DFT (PBEsol) gives MgCd₂Sc₆Pb₃ (space group No. 12) a volume of 22.1 Å³ per atom. DFT (PBEsol) gives Hf₆RuTeSe (space group No. 174) a volume of 19.5 Å³ per atom. DFT (r2SCAN) predicts that MoRu₃ (space group No. 25) has a volume of 14.0 Å³ per atom. HSE03+SOC gives MgZr₃Ir₂NiIn₂ (space group No. 38) a volume of 18.2 Å³ per atom. hybrid DFT (HSE06) gives RbUO₃ (space group No. 221) a volume of 16.1 Å³ per atom. When it is measured, the volume is 16.15 Å³/atom (diffraction). PET-MAD-S 1.6 (machine-learned potential) predicts that CsRbBr₂Cl₄ (space group No. 166) has a volume of 32.3 Å³ per atom. HSE06+D3 gives C₁₆H₁₂N₈O₂ (space group No. 2) a volume of 9.8 Å³ per atom. DFT (r2SCAN) predicts that YCu₂AlGa (space group No. 107) (P = 10 GPa) has a volume of 15.7 Å³ per atom.